Calculations on PbMn2V2O8(OH)2 (C2/m) with r2SCAN+rVV10 yield a maximum magnetic moment on an individual atom of 3.25 μB, a magnetisation μ0M of 0.00 T and a FM stabilisation energy against the most favourable competing order of -9 meV per magnetic atom.
With r2SCAN meta-GGA, we obtain for the lanthanum cobalt nickel boride LaCo2Ni2B4 (P-4) a maximum magnetic moment on an individual atom of 0.88 μB, a magnetisation μ0M of 0.00 T, a Fermi-level spin polarization magnitude of 0.0 % and a FM stabilisation energy against the most favourable competing order of -6 meV per magnetic atom.
With r2SCAN meta-GGA, we obtain for NiCrSbO6 (C2/m) (remark: the magnetic order is undecided) a maximum magnetic moment on an individual atom of 1.43 μB, a magnetisation μ0M of 0.38 T, a Fermi-level spin polarization magnitude of 100 % and a FM stabilisation energy against the most favourable competing order of 3.7 meV per magnetic atom.
With r2SCAN+rVV10, we obtain for Ca2FeO3Br (P4/nmm) a maximum magnetic moment on an individual atom of 3.60 μB, a magnetisation μ0M of 0.00 T and a FM stabilisation energy against the most favourable competing order of -279 meV per magnetic atom.
Calculations on manganese tetrafluoride (Cmce) with r2SCAN+rVV10 yield a maximum magnetic moment on an individual atom of 2.28 μB, a magnetisation μ0M of 0.00 T and a FM stabilisation energy against the most favourable competing order of -10 meV per magnetic atom.
With DFT (PBE), we obtain for the iron vanadium oxide Fe2V2O7 (C2/m) a maximum magnetic moment on an individual atom of 3.46 μB, a magnetisation μ0M of 0.69 T, a Fermi-level spin polarization magnitude of 100 % and a FM stabilisation energy against the most favourable competing order of 11.4 meV per magnetic atom.
Calculations on CuFe3O6 (P21) with r2SCAN meta-GGA yield a maximum magnetic moment on an individual atom of 3.71 μB, a magnetisation μ0M of 0.35 T and a FM stabilisation energy against the most favourable competing order of -144 meV per magnetic atom.
With r2SCAN+U, we obtain for Li4CoO3(O2) (C2/m) a maximum magnetic moment on an individual atom of 1.00 μB and a magnetisation μ0M of 0.00 T.
With DFT (PBE), we obtain for the scandium arsenide Sc7As3 (P6_3mc) a maximum magnetic moment on an individual atom of 0.10 μB, a magnetisation μ0M of 0.04 T, a Fermi-level spin polarization magnitude of 20 % and a FM stabilisation energy against the most favourable competing order of 3 meV per magnetic atom.
With r2SCAN meta-GGA, we obtain for the sodium iron nitride Na3FeN2 (P4_2/mnm) a maximum magnetic moment on an individual atom of 1.19 μB, a magnetisation μ0M of 0.00 T and a FM stabilisation energy against the most favourable competing order of -8 meV per magnetic atom.
Calculations on the cesium potassium osmium oxide Cs2KOsO6 (Imm2) with r2SCAN meta-GGA (remark: the magnetic order is undecided) yield a maximum magnetic moment on an individual atom of 0.50 μB, a magnetisation μ0M of 0.06 T and a FM stabilisation energy against the most favourable competing order of 0.0 meV per magnetic atom.
Calculations on the calcium cobalt germanide Ca2Co3Ge5 (C2/c) with r2SCAN meta-GGA yield a maximum magnetic moment on an individual atom of 1.03 μB, a magnetisation μ0M of 0.00 T, a Fermi-level spin polarization magnitude of 0.0 % and a FM stabilisation energy against the most favourable competing order of -1 meV per magnetic atom.
Calculations on scheelite-type KOsO4 with r2SCAN+rVV10 yield a maximum magnetic moment on an individual atom of 0.29 μB, a magnetisation μ0M of 0.00 T and a FM stabilisation energy against the most favourable competing order of -15 meV per magnetic atom.
When CuMnO2 (triclinic, magnetically ordered, P-1) is measured, the ordered moment is 3.05 μB (powder, for Mn, earlier neutron diffraction). Calculations on the copper manganese oxide CuMnO2 (P4_2/mmc) with r2SCAN+U yield a maximum magnetic moment on an individual atom of 3.90 μB, a magnetisation μ0M of 0.97 T and a FM stabilisation energy against the most favourable competing order of 89 meV per magnetic atom.
With r2SCAN meta-GGA, we obtain for the radium titanium technetium oxide Ra2TiTcO6 (Amm2) a maximum magnetic moment on an individual atom of 1.54 μB, a magnetisation μ0M of 0.00 T and a FM stabilisation energy against the most favourable competing order of -310 meV per magnetic atom.
With r2SCAN meta-GGA, we obtain for the sodium copper iron sulfide NaCuFe2S4 (Pc) a maximum magnetic moment on an individual atom of 3.38 μB, a magnetisation μ0M of 0.00 T and a FM stabilisation energy against the most favourable competing order of -492.4 meV per magnetic atom.
With r2SCAN meta-GGA, we obtain for the cesium copper fluoride CsCuF4 (P4/nmm) a maximum magnetic moment on an individual atom of 1.22 μB and a magnetisation μ0M of 0.25 T.
With r2SCAN+rVV10, we obtain for TcF4 (Cmce) a maximum magnetic moment on an individual atom of 1.56 μB, a magnetisation μ0M of 0.00 T and a FM stabilisation energy against the most favourable competing order of -43 meV per magnetic atom.
Calculations on LuVNi2Sb2 (I-42d) with r2SCAN meta-GGA yield a maximum magnetic moment on an individual atom of 2.02 μB, a magnetisation μ0M of 0.21 T, a Fermi-level spin polarization magnitude of 98 % and a FM stabilisation energy against the most favourable competing order of 30 meV per magnetic atom.
Calculations on Eu2ZnH4Cl2 (P3) with r2SCAN meta-GGA yield a maximum magnetic moment on an individual atom of 6.79 μB, a magnetisation μ0M of 1.04 T and a FM stabilisation energy against the most favourable competing order of 1 meV per magnetic atom.
Calculations on intermetallic YFe4Pt2 (P4_2/mnm) with r2SCAN meta-GGA yield a maximum magnetic moment on an individual atom of 3.07 μB, a magnetisation μ0M of 1.27 T, a Fermi-level spin polarization magnitude of 19 % and a FM stabilisation energy against the most favourable competing order of 119 meV per magnetic atom.
With r2SCAN meta-GGA, we obtain for intermetallic Co7Ni3Ga4 (R3) a maximum magnetic moment on an individual atom of 1.41 μB, a magnetisation μ0M of 0.73 T, a Fermi-level spin polarization magnitude of 48 % and a FM stabilisation energy against the most favourable competing order of 11 meV per magnetic atom.
Calculations on the iron rhodium oxide FeRhO4 (I4_1md) with r2SCAN+U yield a maximum magnetic moment on an individual atom of 3.71 μB, a magnetisation μ0M of 0.57 T, a Fermi-level spin polarization magnitude of 83 % and a FM stabilisation energy against the most favourable competing order of 18 meV per magnetic atom.
Calculations on Mn2TeO6 (P21/c) with r2SCAN+U yield a maximum magnetic moment on an individual atom of 3.37 μB and a magnetisation μ0M of 0.96 T.